Within r2SCAN, Ba₃Er₂O₅Te (P4/mmm, No. 123) (remark: 4f moments left out) is found to have a magnetic moment of 0.00 μB/atom.
the CuIn₃₁Sn₁₆Se₁₆(101) surface (P2, No. 3) was studied in r2SCAN+rVV10, where its surface energy equals 0.52 J/m2.
Mn₃GaVSe₈ (R3m, No. 160) was studied in r2SCAN, where its volume equals 22.3 Å³/atom.
Within r2SCAN, the Li₃BaGe₂(100) surface (C2/m, No. 12) is found to have a work function of 2.21 eV.
ordered Ge₀.₇₅Si₀.₂₅ (P4̄m2, No. 115) (temperature: 300, carriers: holes, doping: 19) was studied in r2SCAN, where its ratio of the best axis's peak power factor with holes at 300 K by AMSET to the worst axis's at that doping equals 1.1, its peak figure of merit with holes at 300 K for an assumed lattice equals 0.85, its holes' deformation potential equals 3.1 eV, its electronic permittivity, as AMSET was given it equals 14.7, its static permittivity, as AMSET was given it equals 14.7 and its longitudinal modulus, as AMSET was given it equals 157 GPa.
Within HSE06, tetradymite Bi₂Te₂S is found to have a band gap of a free layer in HSE06 of 1.45 eV.
Within HSE06, KNaO (P4/nmm, No. 129) is found to have a calculated band gap of 3.95 eV.
V3CAs (Cmcm) (compare: mixture) was studied in RPBE, where its volume in RPBE equals 12.40 Å³ per atom and its formation energy in RPBE equals -0.482 eV per atom. Experiment gives it a volume of 12.21 Å³/atom (diffraction).
Within LDA, YAuPb (F-43m) is found to have a shear modulus of 42 GPa and a Young's modulus of 108 GPa.
F on the Te site (F_Te) in BiSbTe₃ (P2/m, No. 10) was studied in the study of a defect in HSE06 (with r2SCAN+rVV10's lattice and size correction), where its defect's acceptor level by HSE06, above the valence-band top equals 0.51 eV, its defect's deepest level by HSE06, from the nearer band edge equals 0.14 eV and its F's donor level below the conduction-band bottom, by HSE06 equals 0.14 eV.
Within r2SCAN, NdPtSi (I4₁md, No. 109) is found to have a shear modulus of 43 GPa and a Young's modulus of 115 GPa.
VSiO3 (C2/c) was studied in r2SCAN, where its bulk modulus equals 151 GPa.
Within r2SCAN, the (412) surface of Ni3Si4 (Pnma) (no spin) is found to have a work function of 4.77 eV.
TiV2O4 (Cmmm) was studied in r2SCAN+rVV10, where its density equals 4.82 g/cm³, its energy above competing phases equals 62 meV/atom and its cohesive energy equals 6.51 eV/atom.
La₁₆Pd₃₁SnB₃₂C₁₆ (I4̄2m, No. 121) was studied in r2SCAN, where its density equals 7.89 g/cm³, its energy above competing phases equals 59 meV/atom, its cohesive energy equals 5.90 eV/atom and its states at Fermi level equals 0.36 per eV per atom.
Within r2SCAN, the Ti₇MoN₈(100) surface (Fm3̄m, No. 225) is found to have an adsorption energy of H by r2SCAN of -0.51 eV, an adsorption energy of OH by r2SCAN of -0.999 eV and an adsorption energy of H less that of OH by r2SCAN of 0.48 eV.